DFT results

- Pd3Se2 (R32): HSEsol atomic volume 18.1 Å3/atom
- Cs2SrSe2O8 (R-3m): DD-RSH-CAM calculated E_g^dir 8.844 eV
- C2GeMn4Sc2Si (Amm2): v2-sregTM net magnetization 0.58 μ_B/atom
- C2Si13Sn (P-42m): MACE-MPA-0 (machine-learned potential) lowest zone-center optical phonon frequency (negative if imaginary) 80.79 cm^-1
- C15H26O3S (P1), at 1 gigapascals: sX-LDA (remark: doubtful: the cell may not be fully relaxed) calculated E_gap 5.43 eV
- B19 VPt (Pmma): PET-OMat-S (machine-learned potential) enthalpy of formation -0.58 eV atom⁻¹
- HfSbSc (P4/nmm): WC atomic volume 22.4 Å3/atom
- O2SnZn (Imma): r2SCAN+D3(BJ)-ATM atomic volume 16.7 Å3/atom
- Au2V (Cmcm), -4.5% uniaxial deformation along [100]: DFT-LDA calculated E_gap 0.00 eV
- RuCu3Al8 (C222): r²SCAN N(E) within ~0.4 eV of E_F 0.374 states/eV per atom
- Hf3O8Zr (P-4m2), -1% (001) biaxial strain: r²SCAN (remark: doubtful) orientationally averaged effective hole mass (harmonic average) 1.229 m_e, E(ε) − E(0) 4.601 meV atom⁻¹
- FeS (iron(II) sulfide) (P63/mmc): r²SCAN N(E) within ~0.2 eV of E_F 0.830 states/eV per atom, mean Fermi velocity ⟨v_F⟩ 2.719 10⁵ m/s
- AlCoPt (P63/mmc): DFT-LDA (remark: doubtful: it includes the strain energy of another functional's geometry) total energy with respect to the C2/m structure 74.56 meV atom⁻¹
- FeHO3Sr2 (Immm): SevenNet-l3i5 (machine-learned potential) (remark: without LO-TO splitting) highest Γ-point phonon frequency 1501 cm^-1
- 2H-CuAlO2 (P63/mmc), +6.75% shear strain between [1-100] and [0001]: MN12-SX calculated E_gap 3.66 eV
- FeSi2 (iron disilicide) (Fm-3m): GGA-PBEsol longitudinal sound velocity v_l (polycrystalline) 6.934 km s⁻¹, polycrystalline transverse sound velocity 2.653 km s⁻¹, Debye characteristic temperature from elastic data 384.1 K [experimental value: FeSi2 (Cmce): Debye temperature 630 K (0 K, calorimetric, heat capacity)]
- Al7InN2P6 (Pmm2), +2.4% strain along the [010] axis, no transverse cell relaxation: r2SCAN-L calculated E_gap 0.00 eV
- Ga3Mg2Pt2 (C2/m): PET-OMat-S (machine-learned potential) enthalpy of formation -0.64 eV atom⁻¹
- LaFeO3 (lanthanum ferrite) (Imma): r²SCAN N(E) within ~0.2 eV of E_F 0.170 states/eV per atom, spin polarization P close to the Fermi level -21.62 %, max. atomic spin moment m_s 4.034 Bohr magnetons, total energy with respect to the P4/mbm structure -26.78 meV atom⁻¹ [experimental value: LaFeO3 (orthorhombic perovskite, Pnma): ordered moment 4.6 μB (for Fe)]
- D019 Fe3Ge (P63/mmc), -1.2% uniaxial deformation along [0001]: PBEsol+DMFT largest long-lived d-shell local moment in the paramagnetic state 1.341 Bohr magnetons, maximum short-time (τ = 0) d-shell moment 2.120 Bohr magnetons, quasiparticle mass enhancement factor m*/m_b 3.380
- C6H4BrNO2 (P1), at 2 gigapascals: HSE06+D3 calculated E_gap 4.08 eV
- AuNiZr2 (Pmc21): GGA-PBEsol N(E) within ~0.2 eV of E_F 0.957 states/eV per atom
- BiO3Ti (Pm-3m): PET-OMat-S (machine-learned potential) (remark: without LO-TO splitting) highest Γ-point phonon frequency 486 cm^-1
- Fe2CoMn3 (P2/m), at 8 GPa: v2-sregTM net magnetization 0.00 μ_B/atom
- Al2As5In4Sb (P3m1): GGA-PBEsol lowest zone-center optical phonon frequency (negative if imaginary) 26.29 cm^-1
- Fe2Pt3Ni2 (Cm), -2% biaxial strain in the (010) plane: rMS-RPBEl calculated E_gap 0.00 eV
- Pd2RuSi4 (R-3m): DFT-LDA atomic volume 15.0 Å3/atom
- CdMg4S6Zn (P2/m), at 4 gigapascals: HSE atomic volume 17.1 Å3/atom
- Ni3Pt4W2 (C2/m), +1.2% uniaxial deformation along [100]: r²SCAN N(E) within ~0.2 eV of E_F 0.446 states/eV per atom, E(ε) − E(0) 1.638 meV atom⁻¹, uniaxial stress (tension positive) 3.192 GPa
- Ca2Cr3Ni3P6Sr (F222): HSE N(E) within ~0.4 eV of E_F 0.359 states/eV per atom
- CuRu2Ti3 (I4/mmm), ordering with I4/mmm symmetry, 67% of pairs unlike: PET-OMAD-S (machine-learned potential) atomic volume 14.1 Å3/atom
- BeCd4Se3Te2 (Imm2), in the BeZn4Se3Te2 lattice: r²SCAN calculated E_gap 1.50 eV